- TaVN₂ (100) [Imm2], 8.5 Å film: PBE surface energy γ 3.24 J/m^2
- PdNb₂S₃Se₃, neutral vacancy on the niobium sublattice (next to 4 S and 3 Se) in a sheet, 27-atom cell, from the pure elements: PBEsol E_form 5.62 eV
- TaWMoS₆ [Cm], 2D sheet, 2 layers: LDA density of electronic states g(E) within roughly 0.2 eV on either side of the Fermi level 0.360 states/eV per atom
- cesium lead tribromide [I4/mcm]: PBEsol formation energy from the elements -1.42 eV per atom
- HfWIr2O8 [Pmmm]: MACE-MPA-0 (machine-learned potential) mean atomic volume 11.8 Å³/atom
- α-Ga2O3 [R-3c], neutral Li interstitial, 40-atom cell, O-rich: WC (remark: doubtful: it includes the strain energy of another functional's geometry) E_form 0.67 eV
- InGaSbAs [R3m], (11-20) surface, 8.8 Å film: PBE surface energy γ 0.28 J/m^2
- Hf₂Zr₄CN₅ [P3m1], neutral vacancy on the nitrogen sublattice (site 5 of 5), 36-atom cell: PBEsol mean outward relaxation of the nearest neighbours around the defect 0.062 angstrom, maximum host-atom displacement 0.069 angstrom
- tantalum disilicide [P3₁12], antimony-for-silicon substitution, 1 in 18: PBEsol density of electronic states g(E) within roughly 0.4 eV on either side of the Fermi level 0.310 states/eV per atom
- HfZr₄O₁₀ (100) [I4/m], 8.0 Å film: LDA ionization potential (IP) 4.39 eV
- 3C-gallium(III) phosphide (110), 21.1 Å film: HSE06 ionization potential (IP) 5.77 eV; vs experimental value: ionisation energy = 5.95 eV ((110) face)
- IrCuAl₂ (110) [Cmme], 8.7 Å film: SevenNet-l3i5 (machine-learned potential) surface energy γ 1.26 J/m^2
- lanthanum yttrium oxide (010) [P2₁/m], 3.7 Å film: LDA mean nearest-neighbour distance 2.162 angstrom, slab thickness between the outermost nuclei 2.351 angstrom, shortest interatomic distance 2.089 angstrom
- SnSi3 [P3m1], neutral Si vacancy (next to 1 Si and 3 Sn), 36-atom cell: PBEsol calculated ε(lowest unoccupied) − ε(highest occupied) 0.000 eV
- Hf₃S₅Se, arsenic-for-sulfur substitution (site 1 of 2) in a sheet, 5% As: SCAN work function Φ 6.37 eV
- MnB, (001) film, about 8 Å thick, with Co for the outermost Mn: PBE density of electronic states g(E) within roughly 0.2 eV on either side of the Fermi level 0.645 states/eV per atom, degree of spin polarisation around EF 15.00 %, highest spin magnetic moment among all atomic sites 1.802 μB